DFT results

[DFT (PBEsol)] NbAs [#109], -1.5% isotropic strain within the (100) plane: lattice constant c = 11.42 Å, ρ = 8.258 g/cm^3, mean nearest-neighbour distance = 2.589 Å, shortest Nb nearest-neighbour distance = 2.581 Å, longest Nb–X distance (X = first-shell neighbor) = 2.600 Å, strain perpendicular to the (100) plane = 1.517 %; vs lab value: unstrained NbAs (I41md): a = 3.449, c = 11.665 Å; unstrained NbAs (tetragonal, I41md): density 7.93 g/cm³
[DFT (PBE)] hexagonal diamond (C), -1.5% isotropic strain within the (10-10) plane: lattice constant c = 4.117 Å, ρ = 3.596 g/cm^3, mean nearest-neighbour distance = 1.526 Å, shortest C nearest-neighbour distance = 1.526 Å, longest C–X distance (X = first-shell neighbor) = 1.542 Å, strain perpendicular to the (10-10) plane = 0.144 %; vs lab value: unstrained C (P63/mmc): a = 2.518, c = 4.178 Å (polycrystal, XRD); unstrained C (phase not stated): density 3.52 g/cm³ (denser of two forms listed)
[DFT (PBE)] KTiS2 [#166], -1.5% isotropic strain within the (11-20) plane: lattice constant c = 21.56 Å, ρ = 3.032 g/cm^3, mean nearest-neighbour distance = 2.630 Å, shortest S nearest-neighbour distance = 2.491 Å, longest S–X distance (X = first-shell neighbor) = 2.518 Å, strain perpendicular to the (11-20) plane = 0.829 %
[DFT (PBEsol)] InGaAsSb [R3m], +3% biaxial strain in the (10-10) plane: lattice constant c = 21.98 Å, ρ = 5.357 g/cm^3, mean nearest-neighbour distance = 2.626 Å, shortest Ga nearest-neighbour distance = 2.564 Å, longest Ga–X distance (X = first-shell neighbor) = 2.702 Å, strain perpendicular to the (10-10) plane = -2.504 %